1. IrGaMgO5 (space group P-1): r²SCAN theoretical density 7.50 g/cm³, atomization energy per atom 4.94 eV per atom, Fermi-level density of states 0.187 per eV per atom
2. ScMgNH2 (space group P3m1): r²SCAN net spin moment 0.00 Bohr magnetons per atom
3. NbP2Se6 (space group P1): r2SCAN+rVV10 theoretical density 4.52 g/cm³, formation energy ΔE_cp relative to the most competing phases 41 meV/atom, atomization energy per atom 3.70 eV per atom
4. CuAg2AsO4 (space group P1): r²SCAN net spin moment 0.00 Bohr magnetons per atom
5. Cr2Ge (space group P4/nmm): r²SCAN net spin moment 0.00 Bohr magnetons per atom
6. PbPd8 (space group I4/mmm), double counting: fixed, bands: pbesol, kelvin: 600: PBEsol+DMFT at 600 K with a fixed double counting, paramagnetic DMFT-calculated electronic gap of the paramagnet 0.0 eV, DMFT mass enhancement 1.10, Sommerfeld coefficient γ per formula unit from DMFT 21.2 mJ/(mol K²), largest long-lived local moment along one axis in paramagnetic DMFT 0.10 μB, maximum DMFT instantaneous local moment √⟨m_z²⟩ 0.69 μB
7. ZnAgCoMoVSi (space group P1): r²SCAN V/N 13.4 Å³ per atom
8. MgZr(SO4)3 (space group R3c): HSE calculated min. direct gap 5.96 eV
9. GaTi2TaO8 (space group P2/c): r2SCANh net spin moment 0.00 Bohr magnetons per atom
10. Cs6Pb3SnTe (space group P63mc): HSE calculated min. direct gap 1.36 eV
11. (201) SnK2Te3 surface (space group C2/m): r²SCAN ionization potential 4.34 eV
12. Fe2Ho2Ge2C (space group C2/m), element: H: r²SCAN (remark: 4f levels left out) average binding energy E_b of H inserted into the lattice voids -0.19 eV, ΔV/V_0 on H insertion 2.0 %, hydrogen uptake in atoms per formula unit 2, energy above competing phases after full H insertion 124 meV/atom
13. IrCo6 (space group C2/c): r²SCAN ΔH_f 0.02 eV per atom
14. TiFeO3F (space group P4_1): r2SCAN+U ΔH_f -2.69 eV per atom
15. calcium tin oxide (space group Pnma): HSE calculated bandgap energy 4.19 eV [experiment: optical gap 4.44 eV (at an unstated temperature)]
16. ZnRb5GeBr3 (space group P-4m2): r²SCAN V/N 41.6 Å³ per atom